DFT results

Cu3Rh (Pm-3m, #221)
functional: GGA-PBEsol
V/N: 12 A^3/atom

CMo2N2Ta (P-6m2, #187)
functional: PET-MAD-S 1.6 (machine-learned potential)
lowest zone-center optical phonon frequency (negative if imaginary): 125.0 cm-1

LuNiSb (F-43m, #216), in the ScNiSb lattice
functional: HSE
calculated Eg: 0.4 eV

CsCl-type RhIn (Pm-3m)
functional: GGA-PBEsol
electronic density of states near the Fermi level (within about 0.2 eV): 0.620 states/eV per atom
mean carrier speed at the Fermi energy: 3.982 10⁵ m/s

BGaSb2 (P-4m2, #115)
functional: GGA-PBEsol
remark: without LO-TO splitting
highest phonon wavenumber at q = 0 (without LO–TO splitting): 515 cm-1

211 MAX phase AlCNb2
functional: r²SCAN
electronic density of states near the Fermi level (within about 0.2 eV): 0.370 states/eV per atom

tetragonal S2Si
functional: HSE03
calculated minimum vertical band gap: 3.901 eV

In (I4/mmm, #139), uniaxial strain ε = -1.2% along [100]
functional: r²SCAN
V/N: 26 A^3/atom
measured: unstrained In (I4/mmm): volume = 26.02 Å³/atom (diffraction)

rock salt MgSe (Fm-3m, #225), sheared by +1.8% between the [110] and [001] axes
functional: GGA-PBEsol
ε∞ (isotropic average): 6.711
orientationally averaged refractive index in the long-wavelength limit: 2.591
measured: unstrained MgSe (rock salt, Fm-3m): refractive index = 2.44 (at 589 nm); unstrained MgSe (rock-salt, Fm-3m): electronic permittivity = 5.95

hexagonal close-packed Os, at 1.5 GPa
functional: r²SCAN
ab-plane electron-phonon resistivity at 300 K: 8.427 μΩ cm
ρc (phonon-limited, 300 K): 5.593 μΩ cm
electron-phonon coupling parameter: 0.433
electronic mean free path ℓ at 300 K: 8.402 nm
measured: Os (P63/mmc) at ambient pressure: electron–phonon coupling constant = 0.39 (by McMillan's formula, from Tc and Debye temperature, mu* = 0.13); Os (hcp, P63/mmc) at ambient pressure: resistivity = 9.09 μΩ cm (295 K), resistivity = 9.5 μΩ cm (273 K)

Nb2CSn (P63/mmc), on the lattice of Nb2CAs
functional: GGA-PBE
electronic density of states near the Fermi level (within about 0.2 eV): 0.290 states/eV per atom

Nowotny–Juza AsLiMg, at 10 GPa
functional: GW (G0W0 from PBEsol)
calculated Eg: 1.9 eV